Calculated properties

## Cs2MoOF5 (I4mm), -3.6% biaxial strain parallel to (001)
GGA-PBEsol results
lowest zone-center optical phonon frequency (negative if imaginary): 43.18 1/cm

## α-silver gallium oxide (R-3m), [11-20], [0001] shear strain component = +4.5%
DD-PBE0 results
theoretical E_gap: 2.14 eV
measured: unstrained AgGaO2 (R-3m): optical gap = 2.4 eV (powder, optical onset)

## Cu3BiTe4 (C2/m)
r²SCAN results
remark: without LO-TO splitting
highest optical phonon frequency at Γ: 209 1/cm

## VTl2F4 (I4/mmm), +2.4% biaxial strain in the (001) plane, other dimensions held
GGA-PBEsol results
electronic DOS in a window of about ±0.2 eV centered on the Fermi energy: 0.512 states/eV per atom
spin polarization around the Fermi energy: 77.24 %
largest on-site spin moment: 2.125 μB
energy relative to the unstrained structure: 7.153 meV/atom
mean in-plane stress σ∥ (positive = tensile): 2.608 GPa

## GeSiC2 (P-4m2)
r2SCAN+D3(BJ) results
V/N: 11.0 Å3/atom

## LaBiO2I2 (P4mm)
GGA-PBEsol results
average electron effective mass: 0.22 m_e

## Ga4PN2Sb (P-4m2)
MACE-MPA-0 (machine-learned potential) results
remark: without LO-TO splitting
highest optical phonon frequency at Γ: 368 1/cm

## ordered AuGaSe0.5Te1.5 (C2)
GGA-PBEsol results
ΔHf: -0.20 eV/atom